BiNbO4 [Cmc21, no. 36], +0.75% strain applied along the [010] axis; PBEsol; volume per atom 13.8 Å³/atom [expt.: unstrained BiNbO4 (P-1): volume 13.55 Å³/atom (diffraction)]
Y2Cu2Sn [P2/m, no. 10]; r²SCAN; volume per atom 21.2 Å³/atom
chalcopyrite CuGaTe2, -0.75% strain applied along the [001] axis; optB88-vdW; volume per atom 28.9 Å³/atom
ordered ZnS0.25Se0.75 [P3m1, no. 156]; r²SCAN; volume per atom 21.9 Å³/atom
ScIn2AlN4 [R-3m, no. 166], at 4 GPa; r²SCAN; volume per atom 11.1 Å³/atom
Mg3SSe2 [Immm, no. 71], at 5 GPa; PET-MAD-S 1.6 (machine-learned potential); volume per atom 18.3 Å³/atom
Mg3ZnO4 [P-43m]; LDA; volume per atom 11.4 Å³/atom
PtSi [C2/m, no. 12]; HSE06; volume per atom 16.0 Å³/atom [expt.: PtSi (Pnma): volume 14.79 Å³/atom (diffraction)]
Cd4SSe2Te [R3m, no. 160], -1% isotropic strain within the (10-10) plane; BEEF-vdW; volume per atom 30.8 Å³/atom
ordered ZnS0.5Se0.5 [R3m, no. 160]; LDA; volume per atom 20.2 Å³/atom
TiNbNi2Zn2 [P-3m1], at 5 GPa; HSE06; volume per atom 13.1 Å³/atom
Sn2P2TeSe [Imm2, no. 44]; PET-OMat-S (machine-learned potential); volume per atom 26.2 Å³/atom
BaSrCu3O5 [Amm2, no. 38]; MACE-MPA-0 (machine-learned potential); volume per atom 14.6 Å³/atom
Cs4Ca2Te3S [Cm, no. 8]; LDA; volume per atom 43.4 Å³/atom
YSH [P-6m2]; LDA; volume per atom 14.2 Å³/atom
TaW2Mo2 [I4/mmm]; PBEsol; volume per atom 15.9 Å³/atom